Ca2MgAg4In3 (P-4m2) by HSEsol -> calculated bandgap 0.00 eV
LiRhSe2 (R-3m) by hybrid DFT (HSE06) -> calculated bandgap 1.56 eV
Tl2Ga2S3Se (R3m) by N12-SX -> calculated bandgap 0.88 eV
In6Ag2Ga (#164), on the lattice of Mg6Ag2Ga by AM05 -> calculated bandgap 0.00 eV
In6CN2 (#12), on the lattice of Sc6CN2 by DFT-PBEsol -> calculated bandgap 0.00 eV
NaBaAgGeS4 (#82) by hybrid DFT (HSE06) -> calculated bandgap 2.76 eV
C4H10Br2CuN10 (#2) by PBEsol+DMFT (remark: doubtful: the run may have ended in a false, metastable or unconverged electronic or spin state) -> calculated bandgap 1.07 eV
CaTl2Se2O8 (R-3m), on the lattice of SrTl2Se2O8 by DFT (r2SCAN) -> calculated bandgap 4.33 eV
Ba2HgAs2 (Cmc21) by DFT-PBEsol (remark: doubtful: the gap is so narrow that the bands may be crossed or inverted) -> calculated bandgap 0.10 eV
ordered Sn0.5Si0.5O2 (#173) by DFT (r2SCAN) -> calculated bandgap 3.77 eV
HfTaNb2S8 (C2/m), +3% biaxial strain in the (100) plane by HSE06+D3(BJ) -> calculated bandgap 0.00 eV
cubic perovskite KMnCl3 by DFT (LDA) -> calculated bandgap 2.17 eV
B6PBi3Sb2 (#156), +1.6% uniaxial strain along [1-100] by DFT-PBEsol -> calculated bandgap 0.00 eV
CaCu2AsSb (P3m1) by DFT (r2SCAN) -> calculated bandgap 0.00 eV
ordered Cd0.875Hg0.125S0.875Se0.125 (#160), +2% uniaxial strain along [0001], other dimensions held by hybrid DFT (HSE06) -> calculated bandgap 1.03 eV
MnZn2WO6 (P1), spins parallel by hybrid DFT (HSE06) -> calculated bandgap 2.17 eV
PbH3F (#62) by rVV10 -> calculated bandgap 3.54 eV
SrMgSb (#139) by DFT-PBEsol -> calculated bandgap 0.00 eV
Mn6Fe3Co2Ni (#8), +0.5% biaxial strain in the (001) plane by HSEsol -> calculated bandgap 0.00 eV
Au2CdGeS3Te (#8) by hybrid DFT (HSE06) -> calculated bandgap 0.63 eV
Cu2ZnSiS4 (Pc), -4.5% biaxial strain in the (001) plane by hybrid DFT (HSE06) -> calculated bandgap 2.97 eV [experiment: unstrained Cu2ZnSiS4 (α, orthorhombic): band gap 3.04 eV]
Ba6MoW3O18 (R3) by DSH -> calculated bandgap 5.74 eV
Nb3Co4Al (#123) by LDA (VWN) -> calculated bandgap 0.00 eV
CuV2O6 (P-1) by DFT (r2SCAN) (remark: doubtful: the cell's symmetry or starting geometry may have kept it from a lower structure) -> calculated bandgap 1.30 eV
Au3VTe4 (#111) by HSEsol -> calculated bandgap 0.00 eV
α-GeSe (#62), -1.5% biaxial strain in the (001) plane by PBEsol0 -> calculated bandgap 1.94 eV [experiment: unstrained GeSe (Pnma): band gap 1.0 eV (single crystal, optical absorption)]
WCu8 (#139), on the lattice of WIr8 by HSE12s -> calculated bandgap 0.00 eV
TiMo2S3Se3 (#8) by HSE06+D3(BJ) -> calculated bandgap 0.57 eV
Zr2Te (#63), -1.5% biaxial strain in the (010) plane by hybrid DFT (HSE06) -> calculated bandgap 0.00 eV
Mo4SnSTe9 (#8) by HISS -> calculated bandgap 0.00 eV
AgCdInSe3 (Cm), Cm order with 57% unlike pairs by TPSSh -> calculated bandgap 0.54 eV
YCuO3 (R-3c), +0.8% biaxial strain in the (0001) plane by hybrid DFT (HSE06) -> calculated bandgap 0.00 eV